DFT results

Task: estimate the rSCAN result for LaN<sub>3</sub>O<sub>6</sub> (#160).
Answer: theoretical widest gap near the Fermi level 2.586 eV and theoretical gap between filled and empty levels 2.586 eV

Task: estimate the PBEsol result for ordered Mg<sub>3</sub>As<sub>1.5</sub>P<sub>0.5</sub> (#166).
Answer: electron effective mass 0.10 electron masses

Q: What does PBEsol give for the (010) face of IrTe<sub>2</sub> (#12) (d<sub>slab</sub> = 8.0 Å)?
A: The mean distance to the nearest neighbour is 2.558 Å, the distance between the film's outermost nuclei is 6.263 Å and the shortest distance between two atoms is 2.498 Å.

Q: What does PBEsol give for TiIn (Imma)?
A: The volume is 18.8 Å³ per atom.

Task: estimate the MACE-MPA-0+D3(BJ) (machine-learned potential) result for a sheet of Sb2STe2 (R3m) (3 layers).
Answer: cleavage energy 0.53 J/m²

Task: estimate the PBE result for the (11-20) surface of GaAlP2 (P3m1) (9.7 Å film).
Answer: mean distance to the nearest neighbour 2.351 Å, distance between the film's outermost nuclei 8.108 Å and shortest distance between two atoms 2.307 Å

Q: What does PBEsol give for the (010) face of MoGeSi (#11) (d<sub>slab</sub> = 6.8 Å)?
A: The density of states within about 0.2 eV of the Fermi level is 0.368 states/eV per atom.

Q: What does BLYP give for Pt<sub>2</sub>CoFe (#47)?
A: The theoretical band gap is 0.00 eV.

Q: What does HSE06@PBE give for the (110) face of SnS (#62) (d<sub>slab</sub> = 3.8 Å)?
A: The theoretical band gap is 1.51 eV.
When bulk SnS (orthorhombic (GeS-type, Pnma)) is measured, the band gap is 1.16 eV (single crystal, 20 K, x-polarised optical absorption).

Q: What does PBE+D3(BJ) give for a neutral Sb-on-As antisite (site 2 of 2) in Ga2AsSb (Pmm2) (24-atom cell, from the pure elements) (remark: doubtful: it includes the strain energy of another functional's geometry)?
A: The formation energy is 0.28 eV.

Task: estimate the PBEsol result for ordered Na<sub>0.75</sub>Li<sub>0.25</sub>H<sub>2</sub>N (#5).
Answer: density 1.373 g/cm³, mean distance to the nearest neighbour 1.358 Å, lattice constant a 7.767 Å, lattice constant b 10.35 Å, lattice constant c 5.496 Å and β of the conventional cell 129.9 °

Q: What does HSE06@PBE give for Cs2PdHgCl6 (I4/mmm)?
A: The theoretical band gap is 2.34 eV.

Q: What does PBE give for an Ag atom occupying a Si lattice site (AgSi) in stishovite (SiO<sub>2</sub>) (substitution level 1/8) (remark: doubtful)?
A: The net spin moment of the cell is 0.500 μB and the largest spin moment on one atom is 0.192 μB.

Q: What does rev-vdW-DF2 give for AlIn2Ga9N12 (Cm) (remark: doubtful: it includes the strain energy of another functional's geometry)?
A: The energy of mixing from InGa3N4 and AlGa3N4 in the Cm structure is -6.562 meV/atom.

Task: estimate the PBEsol result for a neutral Te vacancy (site 5 of 5) in Bi2Sb2STe5 (P1) (30-atom cell, from the pure elements) (remark: doubtful).
Answer: formation energy 1.19 eV

Task: estimate the PET-OMAD-S (machine-learned potential) result for the (001) surface of LaNbO4 (I41/a) (11.5 Å film).
Answer: surface energy 0.36 J/m²

Task: estimate the PBEsol result for the (100) face of Zr<sub>5</sub>CN<sub>4</sub> (#12) (d<sub>slab</sub> = 18.7 Å).
Answer: surface energy 2.85 J/m²

Task: estimate the PBE0@PBE result for a neutral vacant Se site (VSe) in ordered CdSe<sub>0.5</sub>Te<sub>0.5</sub> (#160) (cell size N<sub>atoms</sub> = 28).
Answer: theoretical widest gap near the Fermi level 2.188 eV and theoretical gap between filled and empty levels 2.188 eV

Q: What does PBEsol give for a neutral vacant F site (VF) in α-CaF<sub>2</sub> (supercell of 48 atoms, under fluorine-rich conditions)?
A: The formation energy is 6.62 eV.

Q: What does LDA give for a neutral vacant O site (VO) in a sheet of PbO (cell size N<sub>atoms</sub> = 36)?
A: The electron affinity is 2.47 eV.

Task: estimate the PBE result for the (010) face of IrTiSi<sub>2</sub> (#26) (d<sub>slab</sub> = 4.7 Å).
Answer: mean distance to the nearest neighbour 2.442 Å, distance between the film's outermost nuclei 3.910 Å and shortest distance between two atoms 2.359 Å

Q: What does LDA give for the (010) face of PdPtTe<sub>4</sub> (#12) (d<sub>slab</sub> = 4.0 Å) (remark: doubtful: it includes the strain energy of another functional's geometry)?
A: The surface energy is 0.82 J/m².

Task: estimate the LDA result for a freestanding sheet of ordered WSe<sub>1.5</sub>S<sub>0.5</sub> (#8) (2-layer) (remark: doubtful).
Answer: electron affinity 4.36 eV

Q: What does PBEsol give for a neutral Mg vacancy (site 2 of 5) in Mg5ZnO6 (Amm2) (48-atom cell)?
A: The mean outward shift of the defect site's first shell of neighbours is 0.165 Å and the largest shift of a host atom is 0.228 Å.